Computed values

According to r2SCAN+D4, C5H5NCl2 [Cm] has a net magnetic moment of 0.00 μB per atom.
According to DFT (r2SCAN), hexagonal LuCo3B2 [P6/mmm, hexagonal] (no spin) has a bulk modulus of 232 GPa.
At the hybrid DFT (HSE06) level, rhombohedral NaSiH3 [R3m, rhombohedral] shows a calculated band gap of 3.55 eV.
According to r2SCAN+rVV10, FeAu3Cl6 [R-3] has a calculated band gap of 0.17 eV.
At the r2SCAN+rVV10 level, tetragonal RbCoO2 [P4/nmm, tetragonal] shows a shear modulus of 21 GPa and a Young's modulus of 57 GPa.
At the DFT (PBE) level, cubic Sc2RuIn [Fm-3m, cubic] shows a volume of 19.3 Å³ per atom. Measurements on Sc2RuIn (P4/mmm) find a volume of 19.23 Å³/atom (293 K, diffraction).
At the DFT (PBE) level, monoclinic BiSbO4 [C2/c, monoclinic] shows a volume of 13.8 Å³ per atom. Experimentally, it has a volume of 12.86 Å³/atom (293 K, diffraction).
At the DFT (PBE) level, tetragonal Ti5Nb8 [I4/m, tetragonal] shows a net magnetic moment of 0.00 μB per atom.
According to hybrid DFT (HSE06), K2S2 [P-62m] has a calculated band gap of 2.57 eV.
According to DFT (r2SCAN), orthorhombic RhSbO4 [Pnc2, orthorhombic] has a density of 7.26 g/cm³, an energy above competing phases of 20 meV/atom and a cohesive energy of 4.51 eV/atom.
According to r2SCAN+U, orthorhombic ZnMn2OF4 [Imm2, orthorhombic] has a largest atomic moment of 4.28 μB, a magnetisation of 0.00 T and a lead of parallel spins over the best other order of -14 meV per magnetic atom.
At the PBEsol+DMFT at 600 K with a fixed double counting level, tetragonal BaMnRuP2 [P4/mmm, tetragonal] (double counting: fixed, kelvin: 600) shows a magnetic ions' share of the states at the poorer edge of the gap by DMFT, taken as 0 if there is no gap or a wide band sets it of 0.0 %.
At the r2SCAN+rVV10 level, rhombohedral ordered Ba0.5Ca0.5Se [R-3m, rhombohedral] shows a density of 4.54 g/cm³, an energy above competing phases of 40 meV/atom and a cohesive energy of 4.79 eV/atom.
According to DFT (r2SCAN), monoclinic AgZnVO4 [Pc, monoclinic] has a net magnetic moment of 0.00 μB per atom.
According to DFT (r2SCAN), orthorhombic Cr2Be3Si [Cmcm, orthorhombic] has a density of 4.44 g/cm³, an energy above competing phases of 57 meV/atom, a cohesive energy of 4.05 eV/atom and a states at Fermi level of 0.40 per eV per atom.
At the DFT (r2SCAN) level, Li47N11Te7 [Cm] shows an energy above competing phases of 29 meV/atom.